tetragonal silicon disulfide [I-42d] by PBE => V/N 23 Å3/atom [experiment: volume 21.34 Å³/atom (diffraction)]
breithauptite (nickel antimonide), neutral V_Sb center, 48-atom cell by PBEsol => D(E) averaged from about 0.4 eV below to about 0.4 eV above EF 0.636 states/eV per atom
lanthanum orthoantimonate(010) slab [Pbcn], 6.5 Å film by PBE (remark: doubtful: it includes the strain energy of another functional's geometry) => specific surface energy 0.9 J/m2
Cs₂NbSbO₆ [Fm-3m] by LDA => V/N 13 Å3/atom
Zr₃Si₃N₈ [R3], neutral V_Si center, 28-atom cell by PBE => calculated widest band gap in the vicinity of the Fermi level 0.998 eV, calculated E_LUMO − E_HOMO 0.544 eV
CaMg₂Sb₂(10-11) slab [P-3m1], 14.2 Å film by r²SCAN => E_vac − E_CBM 3.9 eV
iron(111) slab [Fm-3m], 9.8 Å film by PBE (remark: doubtful: it includes the strain energy of another functional's geometry) => specific surface energy 2.7 J/m2 [experiment: Fe (α (bcc), Im-3m): mean surface energy 2.2 J/m²]
InGaS₃(110) slab [C2/m], 11.0 Å film by HSE06 => E_vac − E_CBM 5.1 eV
B1 rubidium fluoride by HSE06@PBE => calculated VBM–CBM gap 7.8 eV [experiment: band gap 10.4 eV]
Cs3RbF4 [Pm-3m], neutral F vacancy (next to 6 Cs), 32-atom cell by PBE => total spin magnetic moment of the cell 0.965 μB, maximum spin magnetic moment on a single atom 0.014 μB
Ti₂IrNiGe₂ [Pmn2₁] by PET-OMat-S (machine-learned potential) => V/N 15 Å3/atom
CuTaO₃ [Cmcm], neutral V_Cu center, 30-atom cell, from the pure elements by MACE-MPA-0 (machine-learned potential) => formation energy E_f -0.5 eV
1T-PtSe2 [P-3m1], sheet, 3 layers by LDA (remark: doubtful) => D(E) averaged from about 0.2 eV below to about 0.2 eV above EF 0.176 states/eV per atom
ordered Zr₀.₅Ti₀.₅Si₂ [F222], W_Ti center, 25% W by PBEsol => D(E) averaged from about 0.4 eV below to about 0.4 eV above EF 0.279 states/eV per atom
PtPdF₈(100) slab [C2], 6.7 Å film by PBE => E_vac − E_CBM 8.6 eV
CsRbNi₂Cl₆ [P-6m2] by PET-OMat-S (machine-learned potential) => enthalpy of formation -1.4 eV per atom
TiZrSnSiO₈ [P-1] by MACE-MPA-0 (machine-learned potential) (remark: doubtful: the cell and its end members may not have kept one structure) => ΔH_mix relative to TiSn₂SiO₈ (C2/m) and TiZr₂SiO₈ (C2/m) 18.35 meV/atom
TaWSe₄ [P-6m2] by LDA => D(E) averaged from about 0.4 eV below to about 0.4 eV above EF 0.366 states/eV per atom
Na₂PdC₂(11-20) slab [P-3m1], 6.7 Å film by HSE06@PBE => E_vac − E_CBM 3.3 eV
Sr₂TiTaO₆ [P4/mmm] by SCAN => D(E) averaged from about 0.4 eV below to about 0.4 eV above EF 0.208 states/eV per atom
chromium dihydride [Fm-3m], Hf_Cr center, 1 in 8 by PBE (remark: not the ground state) => unit cell dimension a 4.198 Å, average distance from the dopant site to its 8 nearest neighbors 1.988 Å, relative change in mean atomic volume 6.480 %
FeCoO₄, Cu_Fe center in a sheet, 1 in 6 by LDA => substitution energy 3.1 eV
CoAlO₃(10-11) slab [R-3], 7.9 Å film by PBE => ionization potential (IP) 5.8 eV
TaMoSSe₃ [P3m1], neutral Se_S center, 24-atom cell by PBE+D3(BJ) => avg. 1NN radial relaxation around the defect (+ outward, − inward) 0.063 Å, largest host-atom relaxation distance 0.068 Å
InGaAlN₃(010) slab [Cm], 8.1 Å film by PBEsol => calculated VBM–CBM gap 1.1 eV
InAlO₃ [R32] by MACE-MPA-0 (machine-learned potential) => V/N 11 Å3/atom
Heusler FeCo₂Ge(110) slab [Fm-3m], 8.0 Å film by PBE => magnetization M 1.3 μB/atom
1T-titanium diselenide, Bi_Se center, 1 in 18 by r2SCAN+D3(BJ) => D(E) averaged from about 0.4 eV below to about 0.4 eV above EF 0.370 states/eV per atom
ordered ZnSe₀.₅Te₀.₅ [P3m1], neutral Se_Zn center (next to 1 Se and 3 Te), 36-atom cell by PBE0 => calculated widest band gap in the vicinity of the Fermi level 1.934 eV, calculated E_LUMO − E_HOMO 1.934 eV [experiment: undoped ZnSe0.5Te0.5 (alloy, F-43m): band gap 2.3 eV]
PtPdGe₂(100) slab [Pmn2₁], 3.7 Å film by PBEsol => D(E) averaged from about 0.2 eV below to about 0.2 eV above EF 0.391 states/eV per atom
Ta₂NbC₃(100) slab [C2/m], 13.3 Å film by r²SCAN => D(E) averaged from about 0.2 eV below to about 0.2 eV above EF 0.249 states/eV per atom
Si₂CGe(11-20) slab [P3m1], 7.0 Å film by PBE => ionization potential (IP) 4.6 eV